DFT results

Calculations on BiNbO4 [Pnna] with HSE06 yield a calculated least direct gap of 4.47 eV. In the lab, BiNbO4 (P-1) shows an optical gap of 3.36 eV (at an unstated temperature, by diffuse reflectance, on a polycrystal). With HSE06, we obtain for I₆MgTl₄ [Im3̄m] a calculated least direct gap of 3.00 eV and a calculated band gap with spin-orbit coupling of 2.46 eV. Calculations on wurtz-kesterite Li₂S₄SnZn with r2SCAN+rVV10 yield a calculated least direct gap of 2.71 eV. In the lab, it shows a band gap of 2.87 eV (powder, diffuse reflectance). Calculations on GeHf₃O₈ [I4̄2m] with HSE06 yield a calculated least direct gap of 6.57 eV, a density of 9.44 g/cm³ and an energy above competing phases of 16 meV/atom. With r2SCANh, we obtain for bismuth magnesium titanate [R3] a calculated least direct gap of 4.03 eV, a calculated band gap with spin-orbit coupling of 3.62 eV, a density of 7.76 g/cm³ and an energy above competing phases of 19 meV/atom. With HSE06, we obtain for melilite-type strontium magnesium disilicate a calculated least direct gap of 6.67 eV. Calculations on AsCuGa₂Te₂ [I4̄m2] with HSE06 yield a calculated least direct gap of 0.87 eV. Calculations on Ba₂GdMoO₆ [C2/m] with r2SCAN+U yield a calculated least direct gap of 0.91 eV. With HSE06, we obtain for cadmium orthosilicate [Pnma] a calculated least direct gap of 3.35 eV, a density of 5.73 g/cm³ and an energy above competing phases of -18 meV/atom. With HSE06, we obtain for BaHfN₂ [P4/nmm] a calculated least direct gap of 2.32 eV. Measurements on BaHfN2 (P4/nmm) find a smallest direct gap of 2.18 eV (298 K, diffuse reflectance). Calculations on Sb4Cl13F7 [P1] with HSE06 yield a calculated least direct gap of 3.26 eV. Calculations on AlIn₂N₃ [Cmc2₁] with HSE06 yield a calculated least direct gap of 2.10 eV and a calculated band gap with spin-orbit coupling of 2.10 eV. Calculations on AgAlCdTe₃ [I4̄2d] with r2SCAN yield a calculated least direct gap of 1.35 eV. Calculations on Li8SiO6 [P63cm] with HSE06 yield a calculated least direct gap of 6.46 eV. Calculations on Zr(SO4)2 [Pnma] with r2SCAN yield a calculated least direct gap of 4.30 eV. With r2SCANh, we obtain for P2-sodium cobalt oxide [P6₃/mmc] a calculated least direct gap of 3.34 eV, a density of 5.12 g/cm³ and an energy above competing phases of 13 meV/atom. Calculations on CrF₇MgRa [P2₁/c] with r2SCAN+U yield a calculated least direct gap of 4.08 eV and a calculated band gap with spin-orbit coupling of 4.07 eV. With HSE06, we obtain for BeCdSi2P4 [I-4] a calculated least direct gap of 2.05 eV. Calculations on S₂TeZn₃ [Cc] with r2SCANh yield a calculated least direct gap of 2.65 eV, a calculated band gap with spin-orbit coupling of 2.55 eV, a density of 4.82 g/cm³ and an energy above competing phases of 42 meV/atom. With r2SCAN, we obtain for Al₆Cd₄O₁₂Te [I4̄3m] a calculated least direct gap of 3.15 eV. With HSE06, we obtain for OSb₂Se₂ [C2/m] a calculated least direct gap of 1.54 eV. With HSE06, we obtain for As₆Ca₅Ga₂ [Pbam] a calculated least direct gap of 0.71 eV and a calculated band gap with spin-orbit coupling of 0.69 eV. With HSE06, we obtain for CaO₄Y₂ [Pnma] a calculated least direct gap of 5.38 eV, a density of 4.84 g/cm³ and an energy above competing phases of 69 meV/atom. Calculations on AgGeNO [Pmc2₁] with HSE06 yield a calculated least direct gap of 2.67 eV, a density of 5.78 g/cm³ and an energy above competing phases of 220 meV/atom.